First-principles data

IrSi2 (Fm-3m, no. 225) / PBEsol / net spin moment: 0.0 μB/atom
ThW6S8 (10-11) surface (R-3, no. 148) / r2SCAN / surface formation energy: 0.8 J m-2
Mn5O4 (Cm, no. 8) / r2SCAN / V/N: 11 A^3/atom
KCa2Mo2O8(OH)·H2O (Cm) / HSE06 / V/N: 14 A^3/atom
CsBa6Zr7O21 (R-3) / r2SCAN / V/N: 15 A^3/atom
Sc39N34 (P-3m1) / r2SCAN / surface energy of the most stable facet and termination: 1.06 J m-2 / WF of the most easily formed facet in its most stable termination: 4.79 eV
λ-LaBO3 (101) surface, against: GaN / r2SCAN / semilocal ionization energy: 5.86 eV / semi-local DFT electron affinity (EA): 0.61 eV
Be2GaSi2N5 (P21), interstitial H / r2SCAN / single-atom hydrogen binding energy in the host: -3.28 eV / change in cell volume induced by one extra hydrogen atom: 2.4 Å³ / change in the cell's net magnetic moment due to a single hydrogen interstitial: 1 Bohr magnetons
TiTa4N5 (R-3m), (01-15) surface / r2SCAN / surface formation energy: 2.5 J m-2
Al3SbTe3 (P21, no. 4) / r2SCAN+rVV10 / theoretical density: 4.46 g/cm³ / E_hull (compound itself excluded from the hull): 24 meV per atom / E_coh: 3.48 eV per atom
Cu13NiO8 (Cm, no. 8) / r2SCAN / bulk modulus K: 79 GPa
LaZr35 (P6/mmm, no. 191) / r2SCAN / net spin moment: 0.0 μB/atom
Hf2TiSi2 (P4/mbm) / r2SCAN / V/N: 17 A^3/atom
PdH (F-43m, no. 216) / r2SCAN / bulk modulus K: 160 GPa [experiment: PdH (Fm-3m): bulk modulus = 187 GPa (polycrystal, X-ray diffraction in a diamond anvil cell)]
CsHf12In3Bi3 (P-3m1, no. 164) / r2SCAN+rVV10, for its lowest face / surface formation energy per unit area: 0.16 J m-2 / electron work function: 2.14 eV
Y3AuO6 (P-1) / r2SCAN / modulus of rigidity (G): 69 GPa / Young's modulus E: 181 GPa
NaHf2N3 (P-3m1, no. 164) / r2SCAN / theoretical density: 9.28 g/cm³ / E_coh: 6.36 eV per atom
ZrAl12 (R-3) / r2SCAN / V/N: 17 A^3/atom
Tl5Ir3O14 (02-21) surface (R-3m, no. 166) / r2SCAN / surface formation energy: 1.2 J m-2
NaSr3SbO6 (C2, no. 5) / r2SCAN / theoretical density: 4.53 g/cm³ / E_hull (compound itself excluded from the hull): 252 meV per atom / E_coh: 4.70 eV per atom
YBi3O6 (I-42m, no. 121) / r2SCAN+U / V/N: 17 A^3/atom
Ca2AgTaO6 (P21/m, no. 11) / r2SCAN / V/N: 13 A^3/atom
CaLaTaO4F2 (P-1) / HSEsol / ΔEf: -3.6 eV per atom
TiTa3S6 (P6322, no. 182) / r2SCAN / ΔEf: -1.4 eV per atom